Simulation summary

## rock-salt RbH in Fm-3m
MS2 results
V/N: 27.1 Å³/atom
expt.: volume 27.50 Å³/atom (diffraction)

## CsNaS in P4/nmm, at 0.5 GPa
PET-MAD-S 1.6 (machine-learned potential) results
V/N: 29.3 Å³/atom
expt.: CsNaS (P4/nmm) at ambient pressure: volume 30.43 Å³/atom (diffraction)

## fluorite-type lanthanum dihydride
GGA-PBE results
V/N: 15.1 Å³/atom
expt.: volume 15.00 Å³/atom (diffraction)

## zinc-blende boron nitride, +1% biaxial strain in the (111) plane
GGA-PBEsol results
a: 3.630 Å
ρ: 3.448 g/cc
mean nearest-neighbour (NN) spacing: 1.561 Å
shortest bond length from B to its first coordination sphere: 1.561 Å
maximum first-shell B–neighbour separation r_max: 1.575 Å
strain perpendicular to the (111) plane: -0.162 %
expt.: unstrained BN (cubic (cBN), F-43m): density 3.43 g/cm³ (293 K); unstrained BN (cubic (fcc), F-43m): a = 3.615 Å

## B2 LuAu, +3% biaxial strain in the (001) plane
GGA-PBEsol results
remark: without LO-TO splitting
highest Γ-point phonon frequency: 82 cm⁻¹

## RuAl6 in R-3
r2SCAN meta-GGA results
density of states N(E) averaged over approximately EF ± 0.2 eV: 0.251 states/eV per atom
Hill-averaged shear modulus GH: 76.33 GPa
E_Hill: 191.3 GPa
elastic constant C11: 235.1 GPa
elastic constant C12: 99.48 GPa
elastic constant C13: 69.45 GPa

## AlB2-type vanadium diboride in P6/mmm, +2.25% shear strain between [0001] and [11-20]
GGA-PBEsol results
mean nearest-neighbour (NN) spacing: 1.900 Å
shortest bond length from V to its first coordination sphere: 2.257 Å
maximum first-shell V–neighbour separation r_max: 2.301 Å

## TiSiC2 in P3m1
GGA-PBEsol results
V/N: 11.5 Å³/atom

## AlBP2 in R3m, +1.6% uniaxial strain along [0001]
PET-MAD-S 1.6 (machine-learned potential) results
softest optical mode frequency at q = 0 (negative if unstable): 148.3 cm⁻¹

## AlBPSb in P3m1
GW (G0W0 from PBE) results
computed band gap Eg: 1.20 eV

## zinc-blende BP in F-43m, -1.5% biaxial strain in the (001) plane
GGA-PBEsol results
incompressibility: 185 GPa
expt.: unstrained BP (zinc blende, F-43m): bulk modulus 173 GPa (elastic measurements)

## ZrNbC in R3m, on the lattice of TiNbC
GGA-PBEsol results
density of states N(E) averaged over approximately EF ± 0.2 eV: 0.629 states/eV per atom
mean Fermi speed: 4.080 10⁵ m/s
Drude plasma energy ħω_p averaged over directions: 5.075 eV
intraband plasma frequency ωp (E ∥ ab): 5.072 eV
c-axis Drude plasma frequency: 5.082 eV
direction-averaged ρλ: 9.488 10⁻¹⁶ Ω m²

## indium mononitride, +4.5% biaxial strain in the (0001) plane
GGA-PBEsol results
V/N: 16.2 Å³/atom
expt.: unstrained InN (P63mc): volume 15.39 Å³/atom (diffraction)

## rock-salt magnesium monosulfide, +2% biaxial strain in the (001) plane
MS2 results
electron band mass: 0.36 m_0

## 1T-palladium ditelluride, +1.2% biaxial strain in the (0001) plane
GGA-PBE results
softest optical mode frequency at q = 0 (negative if unstable): 73.84 cm⁻¹

## alpha-quartz silicon(IV) oxide in P3121
SCAN results
remark: doubtful: it includes the strain energy of another functional's geometry
total energy with respect to the rutile-type structure: -115.7 meV/atom